DFT results

formula & space group & system & functional & remark & calculated E$_g$ [eV] & lab value \\
\hline
AgCdHgBSe₄ & No. 82 & +3% [100] uniaxial strain & GW (G0W0 from r2SCAN) & - & 0.7 & - \\
ZrSe3 & - & sheet, +4.8% biaxial strain in its plane & DFT (LDA) & - & 0.7 & - \\
HfZn & P4/nmm & - & DFT-HSE06 & - & 0.0 & - \\
Sr$_4$SO$_3$ & P$\bar{4}$3m & - & DFT (LDA) & - & 2.2 & - \\
Fe$_2$Mn$_3$Pd$_4$ & C2/m & - & DFT-HSE06 & not the ground state & 0.0 & - \\
Se2Br & C2/m & - & DFT (LDA) & doubtful: the gap is so narrow that the bands may be crossed or inverted & 0.0 & - \\
fergusonite GdNbO$_4$ & - & - & DFT-PBEsol & - & 3.3 & band gap = 4.93 eV (monoclinic fergusonite, powder, UV-vis diffuse reflectance) \\
TiAl$_6$ & C2/m & - & PBEsol+SOC & - & 0.0 & - \\
IrNi5 & P-62m & - & HSEsol & - & 0.0 & - \\
Ba$_2$SnO$_2$Se$_2$ & P2$_1$/m & - & DFT-HSE06 & - & 2.6 & - \\
BaCrO$_4$ & I4$_1$/a & at 2.5 GPa & B1WC & - & 4.0 & BaCrO4 (Pnma) at ambient pressure: band gap = 2.63 eV (powder, UV-visible diffuse reflectance) \\
BaOsN$_3$ & Pmc2$_1$ & - & DFT-HSE06 & - & 0.0 & - \\
CdAs$_2$ & I4$_1$22 & - & GLLB-SC & - & 0.5 & band gap = 0.99 eV (300 K, optical absorption) \\
SnGe$_2$SeTe$_2$ & Immm & - & DFT-r2SCAN & - & 0.2 & - \\
Ca$_4$TiSiO$_8$ & Cmmm & - & B3LYP & - & 4.7 & - \\
Sr$_3$Sb$_2$O$_8$ & R$\bar{3}$m & - & mTASK & - & 4.8 & - \\
HfS$_2$ & R$\bar{3}$m & - & DFT-HSE06 & - & 1.7 & HfS2 (1T, CdI2-type, P-3m1): band gap = 1.99 eV (300 K, optical absorption) \\
URuB4 & Cmmm & +1% uniaxial strain along [001] & DFT-HSE06 & - & 0.0 & - \\
V$_5$Cr$_4$ & I4/mmm & - & DFT-r2SCAN & - & 0.0 & - \\
MgHg3S2Se2 & R3m & +2% biaxial strain in the (0001) plane & DFT-r2SCAN & - & 0.0 & - \\
In$_4$Ga$_2$Te$_3$Se$_3$ & P3m1 & - & TASK & - & 1.3 & - \\
ZrSn2Te6 & P-31c & - & DFT (LDA) & - & 0.0 & - \\
AlB6N7 & R3 & - & DFT-HSE06 & - & 5.4 & - \\
Co$_2$Ga$_2$Se$_5$ & P$\bar{3}$m1 & at 3 GPa & HSE06+SOC & - & 0.0 & - \\
ScInO$_3$ & Pmn2$_1$ & in the unit cell of YScO$_3$ & GW (G0W0 from r2SCAN) & - & 3.3 & - \\
MoCl$_6$ & P$\bar{3}$1m & - & HSE06+D3(BJ) & - & 1.8 & - \\
PtWSe4 & C2/m & - & DFT (LDA) & - & 0.0 & - \\
Mn$_3$Al$_2$B$_2$ & Cmmm & spins antiparallel between neighbouring (001) planes & DFT (LDA) & - & 0.0 & - \\
thortveitite-type Zn$_2$V$_2$O$_7$ & - & (001) biaxial strain, ε = -4.5% & GLLB-SC & - & 3.7 & - \\
La$_2$ScInO$_6$ & P2$_1$/c & at 9 GPa & MS-PBEl & - & 4.4 & - \\
CI$_4$ & I$\bar{4}$2m & -1.6% [110] uniaxial strain & HSE06+D3 & - & 2.2 & - \\
C$_6$H$_{14}$N$_2$Te$_{10}$ & P$\bar{1}$ & - & rVV10 & - & 0.7 & - \\